Al₃Co₃TaTi (Pmm2) was studied in GGA-PBE, where its calculated band gap equals 0.00 eV.
hcp titanium was studied in PET-MAD-S 1.6 (machine-learned potential), where its volume equals 17.4 Å³ per atom. In experiments on it, the volume is 17.66 Å³/atom (diffraction).
AlGa₂PAs₂ (P3m1) (+2.4% axial strain along [0001] at fixed cross-section) was studied in GW (G0W0@LDA), where its calculated band gap equals 0.95 eV.
Al₃GaAs₃Sb (Imm2) was studied in PET-OMat-S (machine-learned potential), where its longitudinal speed of sound in a polycrystal equals 5.099 km/s, its transverse speed of sound in a polycrystal equals 2.957 km/s and its elastic Debye temperature equals 333.2 K.
AuMgP (P-62m) (in the unit cell of MgAgP) was studied in WC, where its density of states within about 0.2 eV of the Fermi level equals 0.160 states/eV per atom.
Within MACE-MPA-0 (machine-learned potential), palladium (Pd) (Fm-3m) is found to have a shear modulus (Hill average) of 46.28 GPa, a Young's modulus (Hill average) of 125.1 GPa, an elastic constant C11 of 170.7 GPa, an elastic constant C12 of 125.5 GPa, an elastic constant C44 of 74.48 GPa and a Poisson's ratio (Hill average) of 0.352. Experiment gives it a shear modulus of 44 GPa (ultrasonic pulse-echo overlap), a Young's modulus of 113 GPa (fcc), a C11 of 227 GPa (cubic, single crystal, 298 K, adiabatic), a C12 of 176 GPa (fcc, 298 K), a C44 of 71.73 GPa (single crystal, 300 K) and a Poisson's ratio of 0.393 (polycrystal, 291 K, cast).
NaCl-type indium(III) antimonide was studied in GGA-PBE, where its density of states within about 0.2 eV of the Fermi level equals 0.623 states/eV per atom and its mean Fermi velocity equals 9.827 10⁵ m/s.
carborundum (SiC) (P3m1) was studied in SCAN, where its calculated smallest direct gap equals 3.284 eV. Experiment gives SiC (3C, F-43m) a smallest direct gap of 6.0 eV (298 K).
ZrW₂TiSi₄ (Pmm2) was studied in GGA-PBE, where its density of states within about 0.2 eV of the Fermi level equals 0.408 states/eV per atom.
Within DFT-LDA, ordered Ga₀.₅Al₀.₅P (P-4m2) ((100)-plane biaxial strain: -2.4%, cell clamped out of plane) is found to have a hole mass (harmonic mean over directions) of 0.275 m_e.
Within MACE-MPA-0 (machine-learned potential), TiWO₄ (C2/m) (biaxial ε_∥ = -1.5%, (001) plane) is found to have an energy relative to the unstrained cell of 4.572 meV/atom and a mean in-plane stress, positive in tension of -3.841 GPa.
Within WC, ordered Mg₀.₅Zn₀.₅O (R3m) is found to have a calculated smallest direct gap of 1.734 eV. As measured, Mg0.5Zn0.5O (alloy, P63mc) has a band gap of 4.5 eV (film).
Ba₈As₄OH₂ (I4/mmm) (+1% axial strain along [001] at fixed cross-section) was studied in GGA-PBEsol, where its mean distance to the nearest neighbour equals 2.817 Å, its shortest distance from Ba to its first shell of neighbours equals 2.505 Å and its longest distance from Ba to its first shell of neighbours equals 3.986 Å.
Within PW91, L10 PdZn (P4/mmm) (-2% uniaxial strain along [100]) is found to have a volume of 14.2 Å³ per atom. When unstrained PdZn (P4/mmm) is measured, the volume is 14.06 Å³/atom (diffraction).
HgMn (Pm-3m) (in the unit cell of MnZn) was studied in MS2, where its density of states within about 0.2 eV of the Fermi level equals 0.526 states/eV per atom, its mean Fermi velocity equals 4.108 10⁵ m/s, its spin polarisation near the Fermi level equals -21.72 % and its largest spin moment on one atom equals 2.995 μB.
Within PBE+D3(BJ), GaIn₂Se₂S₂ (P3m1) (at a pressure of 4 GPa) is found to have a density of states within about 0.2 eV of the Fermi level of 0.457 states/eV per atom.